Ag2AuAsS4 (I-4) by r2SCAN + spin-orbit coupling (remark: The undoped crystal's own electrons and holes change the coefficient by 10 μV/K or more up to 10¹⁸ per cm³ at 300 K, up to 10¹⁹ at 600 K and up to 10²⁰ at 900 K, and the second set's often at heavier doping and lower temperature too. Those values, of which some even have their sign reversed, hang on the gap, and on giving electrons and holes the same relaxation time. r2SCAN usually makes a gap too narrow. HSE06 gives these bands a gap of 0.83 eV) => thermopower S (undoped, a direction, 300 K) -248 μV K⁻¹, thermopower S (undoped, a direction, 600 K) -117 μV K⁻¹, thermopower S (undoped, a direction, 900 K) -83 μV K⁻¹, thermopower S (undoped, c direction, 300 K) -243 μV K⁻¹, thermopower S (undoped, c direction, 600 K) -122 μV K⁻¹, thermopower S (undoped, c direction, 900 K) -94 μV K⁻¹
GaTeS3 (P21/c), at 300 K by r2SCAN+rVV10 => 50% thermal conductivity accumulation frequency at 100 nm grain size 38 1/cm, 90% thermal conductivity accumulation frequency at 100 nm grain size 167 1/cm
Cu4CdZnSn2S8 (P-42m) by r²SCAN => Cu phonon band center 111 1/cm, Cd phonon band center 101 1/cm, Zn phonon band center 137 1/cm, Sn phonon band center 140 1/cm, S phonon band center 262 1/cm
NiPdGe (P4/nmm) by r²SCAN => rms vibrational amplitude of nickel along a single axis at T = 0 K 0.040 Å, rms vibrational amplitude of palladium along a single axis at T = 0 K 0.039 Å, rms vibrational amplitude of germanium along a single axis at T = 0 K 0.038 Å
Mg2B2O5 (P21/c) by r²SCAN => average volume per atom 9 Å^3/atom; vs experiment: volume 9.51 Å³/atom (diffraction)
TiOsP (P6̄2m) by PBEsol + spin-orbit coupling => electrical resistivity at 300 K 190 μΩ·cm
ye'elimite (Ca₄Al₆O₁₂(SO₄)) (I4̄3m) by r²SCAN (remark: has imaginary modes) => optical dielectric constant 2.56, optical index n 1.60, Δn 0.000, sub-bandgap reflectance 0.053, electronic contribution to the polarizability 30.6 Å³ per formula unit, frequency of the highest polar LO mode 1162 1/cm; vs experiment: Ca4Al6O12(SO4) (sodalite-like): refractive index 1.566 (at 589 nm)
beta-LiAl (Fd-3m), holes by HSE06 + spin-orbit coupling => absolute Seebeck coefficient S(T = 300 K) at doping level N = 1e+18 cm⁻³ -15 μV K⁻¹, absolute Seebeck coefficient S(T = 300 K) at doping level N = 1e+19 cm⁻³ -15 μV K⁻¹, absolute Seebeck coefficient S(T = 300 K) at doping level N = 1e+20 cm⁻³ -12 μV K⁻¹, absolute Seebeck coefficient S(T = 300 K) at doping level N = 1e+21 cm⁻³ 18 μV K⁻¹
SrMg2ZnF8 (Cmmm) by r²SCAN => electron Fröhlich coupling constant 5.32, binding energy of the electron polaron 239 meV, polaron effective mass m*_p (electron) 2.5 mₑ, average LO phonon energy 42 meV
orthorhombic-I ZrO₂ (Pbca), T = 600 K by r²SCAN => median MFP of heat-carrying phonons 17 nm, median speed of heat-carrying phonons 3.8 km/s, median relaxation time τ of the heat carriers 4.2 ps
Tl₂Ag₂US₄ (C2/m), T = 300 K by r²SCAN => κ_L along a in a single 100 nm grain 0.30 W/mK, lattice thermal conductivity along the b axis within a single 100 nm grain 0.54 W/mK, κ_L ∥ c (within one 100 nm grain) 0.38 W/mK
Ag₂CdGeS₄ (Pna2₁) by r2SCAN + spin-orbit coupling (remark: The undoped crystal's own electrons and holes change the coefficient by 10 μV/K or more up to 10¹⁸ per cm³ at 900 K, and the second set's often at heavier doping and lower temperature too. Those values hang on the gap, and on giving electrons and holes the same relaxation time. r2SCAN usually makes a gap too narrow. HSE06 gives these bands a gap of 2.00 eV) => intrinsic S at 900 K -629 μV K⁻¹
CuCdGaS₃ (Cm), T = 600 K by r²SCAN => median MFP of heat-carrying phonons 52 nm, median speed of heat-carrying phonons 2.4 km/s, median relaxation time τ of the heat carriers 20 ps
LaZn₃P₃ (P6₃/m) by r²SCAN => vibrational frequency with the highest IR intensity 321 1/cm, integrated IR intensity (strongest peak) 1384 km/mol, total IR intensity 3788 km/mol, frequency of the highest polar LO mode 379 1/cm
Rh5Zn4Ga (P4/mmm) by r²SCAN => electrical resistivity at 300 K 5 μΩ·cm
α-ZnP2 (P43212), Zn 2p core level, reference: zinc, in space group 194 by r²SCAN => electron binding energy with the valence band edge E_v taken as zero 1021.15 eV, XPS chemical shift -0.65 eV, initial-state term of the binding energy shift ΔE_B -1.19 eV, relaxation contribution to the binding energy shift 0.55 eV